{"formula": "TaNbGa6", "sg": "C2/m", "xc": "PET-MAD-S 1.6 (machine-learned potential)", "softest optical mode frequency at q = 0 (negative if unstable) [cm^-1]": 93.67}
{"formula": "Ni3Fe", "sg": "I4/mmm", "case": "(100) surface, 5.3 Å film", "xc": "SevenNet-0 (machine-learned potential)", "γ_surf [J/m2]": 2.05}
{"formula": "hexagonal Au₂PtIr", "sg": "P6̄m2, no. 187", "xc": "SevenNet-0 (machine-learned potential)", "volume per atom [Å3/atom]": 16.3}
{"formula": "orthorhombic Ga₅AsSb₄", "sg": "Imm2, no. 44", "case": "(100)-oriented surface, t_film = 4.3 Å", "xc": "GGA-PBE", "electron affinity [eV]": 3.89}
{"formula": "tetragonal HfO₂", "case": "(100)-oriented surface, t_film = 7.1 Å", "xc": "r²SCAN", "γ_surf [J/m2]": 1.26}
{"formula": "tetragonal Nb₄N₅", "sg": "I4/m, no. 87", "xc": "GGA-PBEsol", "heat of formation [eV per atom]": -1.28}
{"formula": "MoReS4", "sg": "Pm", "xc": "PBE+D3(BJ)", "volume per atom [Å3/atom]": 17.0}
{"formula": "rhombohedral Cr₂FeAuTe₆", "sg": "R3, no. 146", "xc": "rVV10", "electronic DOS in a window of about ±0.4 eV centered on the Fermi energy [states/eV per atom]": 0.660, "spin polarization near the Fermi level [%]": -17.58, "maximum local spin moment [μB]": 2.890}
{"formula": "In2Sb2TeSe5", "case": "sheet", "xc": "LDA", "remark": "doubtful: it includes the strain energy of another functional's geometry", "mixing enthalpy ΔH_mix with respect to InSbTe₃ and InSbSe₃ in the same 2D structure [meV atom⁻¹]": 25.95}
{"formula": "LaB5P", "sg": "P4mm", "case": "(110) surface, 5.9 Å film", "xc": "revPBE", "electronic DOS in a window of about ±0.2 eV centered on the Fermi energy [states/eV per atom]": 0.352}
{"formula": "zinc-blende GaAs", "sg": "F-43m", "xc": "SCAN", "remark": "doubtful: it includes the strain energy of another functional's geometry", "heat of formation [eV per atom]": -0.38, "experiment": "formation enthalpy = -71 kJ/mol (298 K, thermochemical tables)"}
{"formula": "rhombohedral Cd₇S₅Se₂", "sg": "R3m, no. 160", "case": "neutral Se_S defect (site 1 of 5), pure-element reservoirs, 42-atom supercell", "xc": "r2SCAN+rVV10", "remark": "doubtful: it includes the strain energy of another functional's geometry", "formation energy E_f [eV]": 0.12}
{"formula": "BaPbTi2O6", "sg": "I4mm", "xc": "r2SCAN+rVV10", "harmonic average of the effective mass of holes over crystal directions [mₑ]": 0.883}
{"formula": "monoclinic Mo₂Se₃Te", "sg": "Cm, no. 8", "case": "2D form, 2 monolayers", "xc": "PBE+D3(BJ)", "calculated band-gap energy [eV]": 0.92, "experiment": "Mo2Se3Te (alloy, P63/mmc): optical gap = 1.42 eV (1 layer, photoluminescence peak)"}
{"formula": "monoclinic Al₄Ga₂P₃Sb₃", "sg": "Pm, no. 6", "xc": "PW91", "harmonic average of the effective mass of holes over crystal directions [mₑ]": 0.200}
{"formula": "Ga₅InS₆", "case": "2D form", "xc": "GGA-PBE", "remark": "doubtful: the cell and its end members may not have kept one structure", "mixing enthalpy ΔH_mix with respect to InS and GaS in the same 2D structure [meV atom⁻¹]": 9.257}
{"formula": "rhombohedral In₅PAs₂Sb₂", "sg": "R3m, no. 160", "xc": "PET-MAD-S 1.6 (machine-learned potential)", "remark": "without LO-TO splitting", "ω_max(Γ) [cm^-1]": 313}
{"formula": "Al5P4As", "sg": "R3m", "xc": "LDA", "harmonic average of the effective mass of holes over crystal directions [mₑ]": 0.361, "modulus of rigidity (Hill average) [GPa]": 45.73, "aggregate Young's modulus Y (VRH) [GPa]": 116.6, "C11 [GPa]": 156.8, "C12 [GPa]": 56.44}
{"formula": "rhombohedral ZnScInO₄", "sg": "R3m, no. 160", "case": "neutral Fᵢ defect, cell size N_atoms = 28", "xc": "AM05", "remark": "doubtful", "total magnetic moment per cell [μB]": 0.465, "maximum local spin moment [μB]": 0.045}
{"formula": "SiGe", "sg": "P-6m2", "case": "N substituting for Ge, under +0.8% of biaxial strain in the (0001) plane, 1 in 18", "xc": "r²SCAN", "substitution energy E_sub [eV]": 1.90}
{"formula": "1T-SnSSe", "case": "2D form, 2 monolayers", "xc": "MACE-MPA-0+D3(BJ) (machine-learned potential)", "cleavage energy [J/m2]": 0.38}
{"formula": "tetragonal ZrHfO₄", "sg": "P4̄m2, no. 115", "case": "neutral V_O defect (next to 2 Zr), cell size N_atoms = 24", "xc": "GGA-PBEsol", "maximum host-atom displacement [Å]": 0.081}
{"formula": "rock-salt NaCl", "sg": "Fm3̄m, no. 225", "case": "(110)-oriented surface, t_film = 15.8 Å", "xc": "PBE+D4", "calculated band-gap energy [eV]": 4.34, "experiment": "bulk NaCl (NaCl type, Fm-3m): band gap = 8.5 eV"}
{"formula": "rhombohedral AlScN₂", "sg": "R3̄m, no. 166", "case": "Zn_Al defect, substitution level 1/8", "xc": "LDA", "remark": "doubtful: it includes the strain energy of another functional's geometry", "substitution energy E_sub [eV]": 3.92}